* paratellurite (tellurium dioxide), (001) in-plane biaxial strain of +2%: r2SCAN strong optical absorption onset E$_{onset}$ at 10 μm⁻¹ 3.737 eV, R(589 nm) 16.77 %, refractive index at 589 nm 2.387, absorption index k at 589 nm 0.000, refractive index at 193 nm 1.844, absorption index k at 193 nm 1.425; vs experiment: unstrained TeO2 (P41212): refractive index 2.35
* Fe7Mn3 in P3m1, +6.75% shear strain between [0001] and [11-20]: MEAM (force field) strain energy per atom 5.592 meV per atom, shearing stress 2.130 GPa
* Pt$_{2}$CuZn in Fm-3m: PBEsol density of electronic states g(E) within roughly 0.2 eV on either side of the Fermi level 0.178 states/eV per atom, avg. Fermi velocity v$_{F}$ 9.598 10⁵ m/s, Hill shear modulus 64.95 GPa, Young's modulus E in the Hill approximation 177.2 GPa, E − E(I4/mmm) 5.99 meV per atom, ν$_{H}$ 0.364
* Ru$_{3}$CoNiAl$_{5}$ in P4mm: HSE06 heat of formation -0.77 eV per atom
* Bi$_{8}$SeS$_{5}$ in C2/m: MACE-MPA-0 (machine-learned potential) (remark: doubtful: it includes the strain energy of another functional's geometry) heat of formation -0.25 eV per atom
* CsCl-type barium sulfide: GLLB-SC computed bandgap 3.58 eV; vs experiment: BaS (Fm-3m): band gap 3.81 eV (an indirect gap, at an unstated temperature)
* orthorhombic nickel germanide, (001) in-plane biaxial strain of +1%: r2SCAN computed bandgap 0.00 eV
* Mg2Fe3Al in R-3m: HSE06 density of electronic states g(E) within roughly 0.2 eV on either side of the Fermi level 0.561 states/eV per atom, spin polarisation near the Fermi level -43.29 %, largest local magnetic moment (spin contribution) 2.819 Bohr magnetons
* B4NP2As in P3m1, at 2.5 GPa: HSE06 mean atomic volume 10.5 Å³/atom
* C$_{6}$H$_{5}$ClN$_{2}$ in P-1: r2SCAN+D3(BJ) heat of formation -0.08 eV per atom
* LaCe$_{2}$Sn$_{3}$Bi$_{6}$ in C2/m, uniaxial [010] strain of +3%: r2SCAN lattice constant a 11.59 Å, b lattice parameter 7.308 Å, length of lattice vector c 8.383 Å, calculated density 9.523 g/cm3, mean nearest-neighbour (NN) spacing 3.366 Å, minimum first-shell distance around La 3.425 Å
* monoclinic copper germanium sulfide in Cc: PBEsol (remark: doubtful: it relaxed to a cell whose proportions differ from the given one's by over 8%) strong optical absorption onset E$_{onset}$ at 10 μm⁻¹ 1.026 eV, R(589 nm) 31.12 %, refractive index at 589 nm 3.097, absorption index k at 589 nm 1.096, refractive index at 193 nm 2.210, absorption index k at 193 nm 1.720
* In$_{5}$Ga$_{2}$As$_{7}$ in R3m: PBEsol C44 25.23 GPa, ν$_{H}$ 0.290, Vickers hardness predicted by an empirical model 4.290 GPa, aggregate compressional wave velocity V$_{P}$ 4.173 km/s, aggregate shear-wave velocity V$_{S}$ 2.270 km/s, Debye temperature from elastic constants 252.5 K
* HfZr$_{3}$N$_{4}$ in C2/m, uniaxial [100] strain of -0.75%: r2SCAN lattice constant a 10.64 Å, b lattice parameter 3.235 Å, length of lattice vector c 5.611 Å, calculated density 8.872 g/cm3, mean nearest-neighbour (NN) spacing 2.254 Å, minimum first-shell distance around N 2.233 Å
* beta-mercury sulfide in F-43m, uniaxial [111] strain of -3.6%: r2SCAN-L mean atomic volume 26.4 Å³/atom; vs experiment: unstrained HgS (F-43m): volume 25.05 Å³/atom (diffraction)
* Cd$_{2}$Hg$_{3}$S$_{5}$ in R3m: r2SCAN calculated density 6.333 g/cm3, mean nearest-neighbour (NN) spacing 2.558 Å, lattice constant a 4.187 Å, length of lattice vector c 51.14 Å, average nearest-neighbor distance at the 4-coordinate S site 2.562 Å
* Ba$_{2}$Pd$_{6}$GaAs in R-3m: HSE06 (remark: doubtful) computed bandgap 0.21 eV
* Y2GaAl4Si in Amm2, -0.75% biaxial strain in the (001) plane: LDA density of electronic states g(E) within roughly 0.2 eV on either side of the Fermi level 0.241 states/eV per atom
* Ti$_{6}$RhPd in Pm-3, in the V$_{6}$RhPd lattice: HSE06 (remark: doubtful: the average over energy may be far from the value at the Fermi level itself, and can even change the other way) density of electronic states g(E) within roughly 0.2 eV on either side of the Fermi level 0.866 states/eV per atom
* Ag$_{2}$Zn$_{2}$AlGaTe$_{6}$ in P1: PBEsol (remark: doubtful: the gap is so narrow that the bands may be inverted) reciprocal of the direction-averaged inverse hole effective mass 0.586 m_e
* RbTlCu$_{4}$Cl$_{4}$I$_{2}$ in Pm: r2SCAN (remark: doubtful: two programs disagree under PBEsol) reciprocal of the direction-averaged inverse hole effective mass 5.920 m_e
* Sn$_{3}$Ge$_{12}$Pb in P3m1, uniaxial [11-20] strain of -0.5%: PET-OMat-S (machine-learned potential) strain energy per atom 0.196 meV per atom, σ$_{uniaxial}$ (tensile > 0) -0.413 GPa
* NaGaO2 in R-3m: MS2 mean atomic volume 12.2 Å³/atom; vs experiment: NaGaO2 (Pna21): volume 13.12 Å³/atom (diffraction)
* HfCr3N2 in P4mm: PBEsol (remark: doubtful) heat of formation -0.75 eV per atom
* Ni$_{7}$Pb in P-6m2: PBEsol+DMFT largest lasting magnetic moment of any d shell in the paramagnetic regime 0.357 Bohr magnetons, largest instantaneous d-shell magnetic moment 1.046 Bohr magnetons, quasiparticle mass enhancement 2.142
* Y$_{4}$Co$_{3}$Zn in Pmm2, (010) in-plane biaxial strain of +1%: r2SCAN (remark: doubtful: it relaxed to a cell whose proportions differ from the given one's by over 8%) density of electronic states g(E) within roughly 0.2 eV on either side of the Fermi level 0.690 states/eV per atom, spin polarisation near the Fermi level -25.06 %, largest local magnetic moment (spin contribution) 1.602 Bohr magnetons, strain energy per atom 1.314 meV per atom, mean in-plane stress (negative in compression) 0.927 GPa
* FeSn$_{2}$ (iron distannide) in Fmmm: r2SCAN density of electronic states g(E) within roughly 0.4 eV on either side of the Fermi level 0.369 states/eV per atom, largest local magnetic moment (spin contribution) 2.266 Bohr magnetons; vs experiment: FeSn2 (tetragonal, I4/mcm): ordered moment 1.6 μB (for Fe, neutron diffraction)
* GaAl$_{5}$P$_{5}$As in P3m1, (0001) in-plane biaxial strain of -2.4%: HSE06 lattice constant a 3.798 Å, length of lattice vector c 19.33 Å, calculated density 2.988 g/cm3, mean nearest-neighbour (NN) spacing 2.347 Å, minimum first-shell distance around Ga 2.341 Å, longest Ga–neighbour distance in the first coordination sphere 2.446 Å
* Ti$_{3}$Pd$_{13}$ in P-6m2: PBEsol mean atomic volume 14.5 Å³/atom
* Lu$_{3}$Cu$_{3}$SeS$_{5}$ in P31m, shear strain of +1.5% between the [1-100] and [11-20] directions: r2SCAN computed bandgap 1.59 eV
* TiSn$_{3}$S$_{7}$Te in P3m1: rev-vdW-DF2 heat of formation -0.64 eV per atom
* AgTlS$_{2}$ in Amm2: PBEsol density of electronic states g(E) within roughly 0.4 eV on either side of the Fermi level 0.303 states/eV per atom